Calculated properties

PET-OMat-S (machine-learned potential) predicts that tetragonal LaPdSi (space group I41md, #109) has a bulk modulus K of 85 GPa.

MS-B86bl gives rhombohedral CaSnSe2 (space group R-3m, #166) an average electron effective mass of 0.23 mₑ.

r2SCAN meta-GGA gives orthorhombic TiNb2Co (space group Imm2, #44) (lattice parameters set to TiMo2Co values) an average nearest-neighbor distance ⟨dNN⟩ of 2.591 angstrom and an avg. 1NN shell distance (Nb site) of 2.780 angstrom.

DFT (PBEsol) gives rhombohedral Mo3Co3Al2 (space group R32, #155) (pressurized to 12 GPa) (remark: without LO-TO splitting) a highest Γ-point phonon frequency of 371 cm-1.

DFT (PBEsol) predicts that cubic Cu3As (copper(I) arsenide) (space group Pm-3m, #221) has a cell volume per atom of 22.9 Å^3/atom. In the lab, Cu3As (P-3c1) shows a volume of 13.48 Å³/atom (diffraction).

HSE06 hybrid DFT gives Lu2GeMoO8 (space group I-4) (on the lattice of La2GeMoO8) an average nearest-neighbor distance ⟨dNN⟩ of 1.907 angstrom and a mean bond length between the Lu site and its 8 nearest neighbours of 2.484 angstrom.

r2SCAN50 predicts that In6NP4As (space group P3m1) (at 0.5 GPa) has a calculated electronic band gap of 1.97 eV.

PET-OMat-S (machine-learned potential) predicts that monoclinic SbTe2 (space group C2/m, #12) (lattice parameters set to AsTe2 values) (remark: without LO-TO splitting) has a highest Γ-point phonon frequency of 158 cm-1.

LAK predicts that hexagonal WH (tungsten monohydride) (space group P63/mmc, #194) ((0001)-plane biaxial strain: -4.5%) has a cell volume per atom of 8.6 Å^3/atom.

r2SCAN+rVV10 gives Lu2YBiO6 (space group R3) a calculated direct band gap of 3.465 eV.

r2SCAN meta-GGA predicts that trigonal La2In2SiGe3 (space group P3m1, #156) has a density of states N(E) averaged over approximately EF ± 0.4 eV of 0.331 states/eV per atom, a frequency of the highest optical mode at Γ in the computed cell of 215.2 cm-1 and a formation energy referenced to the P-3m1 phases of LaInSi2 and LaInGe2 of -7.669 meV atom⁻¹.

DFT (PBEsol) predicts that hexagonal Ti2Al (space group P-62m, #189) has a 300 K lattice-scattering resistivity in the basal plane of 47.88 μΩ cm, a ρph(300 K) along c of 104.8 μΩ cm, a λe-ph of 0.339 and an average distance an electron travels between collisions at room temperature of 4.446 nm.